{"formula": "ordered Al2Te0.5Se0.5P", "sg": "Fmm2, no. 42", "case": "at 3 GPa", "xc": "PET-OMat-S (machine-learned potential)", "atomic volume [Å³ per atom]": 20.3}
{"formula": "BiAgO2", "sg": "Pmc21, no. 26", "case": "+2% biaxial strain in the (001) plane", "xc": "PET-OMAD-S+D3(BJ) (machine-learned potential)", "remark": "doubtful: it relaxed to a cell whose proportions differ from the given one's by over 8%", "atomic volume [Å³ per atom]": 14.6}
{"formula": "rock-salt InP", "sg": "Fm-3m", "xc": "DFT (PBE)", "atomic volume [Å³ per atom]": 21.2, "experiment": "InP (F-43m): volume 25.03 Å³/atom (diffraction)"}
{"formula": "Ni9Pt2Fe", "sg": "Cmmm, no. 65", "xc": "EAM (force field)", "atomic volume [Å³ per atom]": 11.2}
{"formula": "Al3PAsSb", "sg": "P3m1, no. 156", "case": "-3% biaxial strain in the (0001) plane", "xc": "LAK", "atomic volume [Å³ per atom]": 23.7}
{"formula": "Ti3ScC4", "sg": "Cmmm, no. 65", "xc": "DFT (PBEsol)", "atomic volume [Å³ per atom]": 10.4}
{"formula": "ReO3-type tungsten trioxide", "xc": "DFT (PBE)", "atomic volume [Å³ per atom]": 14.1, "experiment": "WO3 (P21/c): volume 13.22 Å³/atom (diffraction)"}
{"formula": "ordered ThPSe0.5S0.5", "sg": "P21/m, no. 11", "case": "at 3 GPa", "xc": "r2SCAN meta-GGA", "atomic volume [Å³ per atom]": 21.9}
{"formula": "Pb3MnSe2Te2", "sg": "Pm, no. 6", "xc": "DFT (PBEsol)", "remark": "not the ground state", "atomic volume [Å³ per atom]": 30.1}
{"formula": "SnSi5", "sg": "P3m1, no. 156", "case": "+0.5% biaxial strain in the (0001) plane", "xc": "PET-MAD-S 1.6 (machine-learned potential)", "atomic volume [Å³ per atom]": 22.5}
{"formula": "Ga2InN3", "sg": "Cm, no. 8", "case": "-3% uniaxial strain along [010]", "xc": "GFN1-xTB (tight binding)", "atomic volume [Å³ per atom]": 14.0}
{"formula": "Pb3AgAu", "sg": "C2, no. 5", "xc": "r2SCAN meta-GGA", "atomic volume [Å³ per atom]": 26.3}
{"formula": "PtPdSi2", "sg": "Pmc21", "xc": "PET-OMat-S (machine-learned potential)", "atomic volume [Å³ per atom]": 15.2}
{"formula": "InPdLi2", "sg": "F-43m, no. 216", "case": "+2.25% uniaxial strain along [111]", "xc": "DFT (PBEsol)", "atomic volume [Å³ per atom]": 15.8}
{"formula": "TaSi4Ge5", "sg": "I-4m2, no. 119", "xc": "DFT (PBEsol)", "atomic volume [Å³ per atom]": 21.9}
{"formula": "MoSiC2", "sg": "P-4m2", "case": "+3% biaxial strain in the (001) plane", "xc": "PET-OMAD-S (machine-learned potential)", "atomic volume [Å³ per atom]": 11.8}
{"formula": "hcp gold", "sg": "P63/mmc, no. 194", "xc": "DFT (PBEsol)", "remark": "doubtful", "atomic volume [Å³ per atom]": 17.0, "experiment": "volume 17.77 Å³/atom (diffraction)"}
{"formula": "AuNaSe", "sg": "P4/nmm, no. 129", "xc": "DFT-LDA", "atomic volume [Å³ per atom]": 21.9}
{"formula": "ZrSi2O6", "sg": "C222, no. 21", "case": "+1.5% biaxial strain in the (001) plane", "xc": "CHGNet 0.3.0 (machine-learned potential)", "atomic volume [Å³ per atom]": 17.7}
{"formula": "HfRbCsI6", "sg": "F-43m, no. 216", "xc": "PET-OMat-S (machine-learned potential)", "atomic volume [Å³ per atom]": 47.1}
{"formula": "SnTe", "sg": "Pm-3m", "xc": "DFT-LDA", "atomic volume [Å³ per atom]": 26.8, "experiment": "SnTe (Fm-3m): volume 31.55 Å³/atom (diffraction)"}
{"formula": "InN (indium nitride)", "xc": "PET-MAD-S 1.6 (machine-learned potential)", "atomic volume [Å³ per atom]": 15.5, "experiment": "volume 15.39 Å³/atom (diffraction)"}
{"formula": "Mo3NbTa", "sg": "Cm, no. 8", "xc": "PET-MAD-S 1.6 (machine-learned potential)", "atomic volume [Å³ per atom]": 16.6}
{"formula": "ZnHg2Se2Te", "sg": "Immm, no. 71", "xc": "DFT (PBEsol)", "atomic volume [Å³ per atom]": 22.8}
{"formula": "SnAg3", "sg": "P-6m2, no. 187", "case": "at 10 GPa", "xc": "WC", "atomic volume [Å³ per atom]": 17.2, "experiment": "SnAg3 (Pmmn) at ambient pressure: volume 18.49 Å³/atom (diffraction)"}
{"formula": "Pt7Ge2Si2", "sg": "P3m1, no. 156", "xc": "DFT-LDA", "atomic volume [Å³ per atom]": 15.7}
{"formula": "NbHfCaRbO6", "sg": "F-43m, no. 216", "xc": "MACE-MPA-0 (machine-learned potential)", "atomic volume [Å³ per atom]": 13.8}
{"formula": "NaCdSb", "sg": "Pnma", "case": "+1.2% biaxial strain in the (100) plane", "xc": "r2SCAN meta-GGA", "atomic volume [Å³ per atom]": 27.4}
{"formula": "Tl (thallium)", "sg": "P63/mmc, no. 194", "case": "at 1.5 GPa", "xc": "DFT (PBE)", "atomic volume [Å³ per atom]": 29.6, "experiment": "Tl (P63/mmc) at ambient pressure: volume 28.57 Å³/atom (297 K, diffraction)"}
{"formula": "B2NSb", "sg": "P-6m2", "xc": "r2SCAN+rVV10", "atomic volume [Å³ per atom]": 18.0}
{"formula": "Sn2CSi5", "sg": "Cmm2, no. 35", "case": "-2% uniaxial strain along [100]", "xc": "r2SCAN meta-GGA", "atomic volume [Å³ per atom]": 20.3}
{"formula": "ordered Hf0.25Zr0.75O2", "sg": "Cmmm, no. 65", "xc": "r2SCAN meta-GGA", "atomic volume [Å³ per atom]": 12.8}